When cesium magnesium chloride (CsMgCl3) [Pm-3m, #221] (in the unit cell of CsCdCl3) is calculated with DFT-HSE06, the calculated band-gap energy is 4.8 eV. When unstrained CsMgCl3 (P63/mmc) is measured, the band gap is 8.5 eV.
We ran r2SCAN-L on MgPdZn2 [I4/mmm, #139] and found that its ρλ perpendicular to the c-axis is 10.68 10⁻¹⁶ Ω m² and its ρ0λ along c is 17.06 10⁻¹⁶ Ω m².
When Ca2Au2PSb [P3m1, #156] (at 2 GPa) is calculated with SevenNet-l3i5 (machine-learned potential), the cell volume per atom is 23 Å³/atom.
When ordered ScAl0.25Ga0.75 [Cm, #8] is calculated with DFT-PBEsol (remark: doubtful: the cell and its end members may not have kept one structure), the alloy formation enthalpy from the Cmcm parent compounds ScGa and ScAl is 10.56 meV per atom.
We ran PET-OMat-S (machine-learned potential) on Sr2AgSb [R-3m, #166] and found that its cell volume per atom is 32 Å³/atom.
When InSbO3 [R3m, #160] (at 3 GPa) is calculated with DFT-r2SCAN (remark: without LO-TO splitting), the maximum zone-center phonon frequency (no LO-TO splitting) is 707 cm^-1.
We ran DFT-HSE06 on Pb3In2O5Se [P4/mmm] and found that its ΔEf is -1.0 eV per atom.
When SrLaPd2 [P4/mmm, #123] is calculated with DFT-r2SCAN, the calculated density is 7.182 g/cm3, the mean NN distance is 3.142 Å, the cell parameter a is 3.716 Å, the length of lattice vector c is 7.355 Å and the mean Sr-site bond distance (CN = 14) is 3.505 Å.
When Hf2Ge [I4/mcm, #140] is calculated with PET-MAD-S 1.6 (machine-learned potential), the cell volume per atom is 19 Å³/atom.
We ran r2SCAN+D4 on Ga3AlPAs3 [P3m1, #156] (+2% isotropic strain within the (0001) plane) and found that its strain-induced change in total energy is 9.879 meV per atom and its mean biaxial stress (tension positive) is 3.485 GPa.
We ran DFT-r2SCAN on TaRhAl [Imma, #74] and found that its cell volume per atom is 15 Å³/atom.
We ran HISS on LaNiMnGe2 [F222] and found that its density of states within about 0.4 eV of the Fermi energy is 0.248 states/eV per atom, its spin polarization near the Fermi level is 7.73 % and its max. atomic spin moment ms is 4.284 μB.
When SrZnBiH [P3m1, #156] is calculated with DFT-HSE06, the cell volume per atom is 23 Å³/atom.
When TiMnCoSn [F-43m, #216] is calculated with DFT-HSE06, the bulk elastic modulus is 201 GPa.
When ordered ZnTe0.5Se0.5 [Cm, #8] (+0.8% isotropic strain within the (001) plane) is calculated with DFT-PBEsol (remark: without LO-TO splitting), the maximum zone-center phonon frequency (no LO-TO splitting) is 235 cm^-1.
We ran r2SCAN+D3(BJ) on HfSeTe [P63mc, #186] and found that its cell volume per atom is 29 Å³/atom.